Calculated properties

Task: estimate the HSE06 result for a nickel dopant on a silicon site (site 1 of 2) in BaSiO3 (R-3m) (x_Ni = 8.33%).
Answer: lattice constant a 5.532 Å, lattice constant c 20.02 Å, mean distance from the doped site to its 6 nearest neighbours 1.848 Å and change in volume per atom 0.300 %

Q: What does r²SCAN give for hexagonal NbB2?
A: The lattice constant a is 3.101 Å and the lattice constant c is 3.323 Å.
When NbB2 (P6/mmm) is measured, a = 3.112, c = 3.265 Å (AlB2-type hexagonal, powder XRD).

Q: What does r²SCAN give for AgCu5 (Cmmm)?
A: The density of states within about 0.4 eV of the Fermi level is 0.281 states/eV per atom.

Q: What does optPBE-vdW give for MoCoNi2Si5 (010) (Imm2) (d_slab = 5.7 Å)?
A: The calculated band gap is 0.00 eV.

Task: estimate the PBEsol result for a neutral phosphorus-site vacancy (site 2 of 3) in Ga8P3As5 (R3m) (48-atom simulation cell, with respect to the elemental phases).
Answer: formation energy 3.24 eV

Q: What does PBEsol give for Ti2CrZn (110) (P4/mmm) (d_slab = 10.8 Å)?
A: The surface energy is 2.29 J/m2.

Task: estimate the vdW-DF-cx result for neutral antisite iridium on the yttrium sublattice in Y2IrNi (P4/mmm) (32-atom simulation cell, with respect to the elemental phases) (remark: doubtful: it includes the strain energy of another functional's geometry).
Answer: formation energy 2.73 eV

Task: estimate the LDA result for Cd5SSe4 (100) (Immm) (d_slab = 5.9 Å).
Answer: density of states within about 0.2 eV of the Fermi level 0.481 states/eV per atom

Q: What does r²SCAN give for a silicon dopant on an aluminum site (next to 3 Al, 3 Co, 3 Cu and 2 Ir) in IrCo2Cu2Al5 (C2/m) (1-in-15 replacement)?
A: The lattice constant a is 11.96 Å, the lattice constant b is 3.947 Å, the lattice constant c is 6.654 Å, the mean distance from the doped site to its 11 nearest neighbours is 2.617 Å and the change in volume per atom is -0.717 %.

Task: estimate the M06-SX result for neutral antisite arsenic on the phosphorus sublattice (site 2 of 2) in In7P2As4Sb (P1) (simulation box of 42 atoms).
Answer: calculated gap between filled and empty levels 0.000 eV

Task: estimate the HISS result for Hf3ZrIn3 (0001) (P63/m) (d_slab = 7.5 Å).
Answer: density of states within about 0.2 eV of the Fermi level 0.797 states/eV per atom

Task: estimate the rVV10 result for an atomically thin sheet of SnPt3S8 (P2/m) (1 monolayer).
Answer: ionization potential 6.31 eV